Calculated properties

Within DFT (LDA), the Ag1 Li2 Sn1(110) surface (Fm3̄m) (6.7-Å-thick slab) is found to have an electron work function of 4.12 eV.
Within DFT-r2SCAN, a neutral N vacancy (site 1 of 2) in beta-Sn3N4 (P63/m) (28-atom cell) (remark: doubtful) is found to have a cell spin magnetic moment of 0.185 μ_B and a maximum local spin moment of 0.020 μ_B.
As incorporated on the Si sublattice (AsSi) (next to 3 C) in C1 Si3 (R3m) (1-in-21 replacement) was studied in SCAN (remark: doubtful: it includes the strain energy of another functional's geometry), where its substitution energy equals 1.07 eV.
the Cd2 S2 Se1 Zn1(112̄0) surface (P3m1) (6.2-Å-thick slab) was studied in DFT-PBE, where its EA equals 4.08 eV.
Within DFT-PBEsol, C incorporated on the N sublattice (CN) (next to 6 Zr) in ordered Hf₀.₂₅Zr₀.₇₅N (Pm3̄m) (1-in-32 replacement) is found to have an average DOS within approximately ±0.4 eV of the Fermi level of 0.338 states/eV per atom.
Within PET-OMat-S+D3(BJ) (machine-learned potential), Ge1 S1 Se5 Sn2 (Cm) (remark: without LO-TO splitting) is found to have a maximum zone-center phonon frequency (no LO-TO splitting) of 293 1/cm.
The (11-20) surface of MnFeNi (P3m1) (6.1 Å film) was studied in DFT-r2SCAN (remark: doubtful: a missing or small moment may come from starting with too little spin, or none), where its electron work function equals 4.47 eV.
W incorporated on the Nb sublattice (WNb) in Hf2 N5 Nb1 Ti2 (R3m) (1-in-4 replacement) was studied in DFT-r2SCAN, where its substitution energy equals 2.36 eV.
Within PET-OMat-S (machine-learned potential), chalcopyrite MgSnAs2 (I-42d) is found to have an average volume per atom of 28.6 Å3/atom.
the c-boron nitride(110) surface (7.7-Å-thick slab) was studied in HSE06@PBE, where its ionisation energy equals 7.51 eV.
Within DFT-r2SCAN, Sb incorporated on the Te sublattice (SbTe) in antifluorite potassium telluride (1-in-8 replacement) (remark: doubtful) is found to have a substitution energy of 2.80 eV.
SnSi2CGe2 (Cm) was studied in PET-MAD-S 1.6 (machine-learned potential), where its average volume per atom equals 18.7 Å3/atom.
The neutral Si vacancy (VSi) (next to 5 Si, 2 Ta and 3 W) in Si8 Ta1 W3 (Pmmm) (supercell size: 24 atoms, reference: pure elements) was studied in DFT (LDA) (remark: doubtful: it includes the strain energy of another functional's geometry), where its formation enthalpy equals 3.27 eV.
Within DFT (LDA), a (001)-oriented film of Ge1 Si1 W1 (approximately 12 Å in thickness, {101}-oriented in the parent tetragonal frame, titanium in place of the outermost germanium) is found to have an electron work function of 3.57 eV.
the β-germanium nitride(0001) surface (P6₃/m) (4.6-Å-thick slab) was studied in PET-OMAD-S (machine-learned potential), where its γ_surf equals 2.17 J/m².
Within DFT-PBEsol, the As1 Nb1 P1 Ta1(010) surface (Imm2) (5.1-Å-thick slab) is found to have an average DOS within approximately ±0.2 eV of the Fermi level of 0.935 states/eV per atom.
the Au1 Cu3 Sn4(010) surface (C2/m) (8.4-Å-thick slab) was studied in DFT-PBEsol, where its electron work function equals 4.57 eV.
Within HSEsol, the ordered Mg₀.₂₅Zn₀.₇₅O(112̄0) surface (R3m) (4.8-Å-thick slab) is found to have a calculated smallest direct gap of 3.396 eV. In the lab, Mg0.25Zn0.75O (alloy, P63mc) shows a band gap of 3.83 eV (film, optical absorption).
the Ba1 Hf1 Te3(100) surface (Pnma) (12.0-Å-thick slab) was studied in PET-OMat-S (machine-learned potential), where its γ_surf equals 0.30 J/m².
The (110) surface of cubic SrF2 (Fm-3m) (4.1 Å film) was studied in DFT-r2SCAN, where its EA equals 0.73 eV.
the ordered Ge₀.₅Sn₀.₅O₂(100) surface (Cmmm) (9.8-Å-thick slab) was studied in DFT (LDA), where its calculated smallest direct gap equals 0.419 eV.
A neutral interstitial F atom (Fᵢ) in C1 Ge1 Si2 (P3m1) (36-atom host supercell) was studied in GFN1-xTB (tight binding), where its average DOS within approximately ±0.4 eV of the Fermi level equals 0.111 states/eV per atom.
Within DFT-PBEsol, Ge substituting for Sn (3-fold site) in MgAu2PbSn2 (R3m) (7.14% Ge) is found to have an a-axis lattice constant of 4.582 Å, a c-axis length of 23.88 Å, a mean dopant–neighbour distance over the 3 closest atoms of 2.667 Å and a ΔV_atom/V_atom of -0.598 %.
A 2D sheet of Br2 Cl1 Ni2 P1 (Pmm2) (1-layer slab) was studied in PBE+D3(BJ), where its ΔEf equals -0.31 eV/atom.